First-principles data

Ca3PN3 (space group P4/mmm); PBEsol; average volume per atom 14.9 Å³/atom
tetragonal CrMnTa2 (space group #123); HISS; average volume per atom 14.3 Å³/atom
rock salt aluminium nitride; AM05; average volume per atom 8.3 Å³/atom; vs measured: AlN (P63mc): volume 10.43 Å³/atom (diffraction)
A15 Nb3Pt; PBEsol; average volume per atom 16.9 Å³/atom; vs measured: volume 17.13 Å³/atom (diffraction)
trigonal CoCuNiSn2 (space group #156); AM05; average volume per atom 15.3 Å³/atom
GaAlB2N4 (space group Amm2), -0.75% biaxial strain in the (001) plane; PET-OMat-S (machine-learned potential); average volume per atom 8.3 Å³/atom
hexagonal NiYZn4 (space group #187); r2SCAN; average volume per atom 15.8 Å³/atom
palmierite-type barium orthovanadate, -1.5% biaxial strain in the (0001) plane; PET-OMat-S (machine-learned potential); average volume per atom 16.4 Å³/atom; vs measured: unstrained Ba3V2O8 (R-3m): volume 15.88 Å³/atom (diffraction)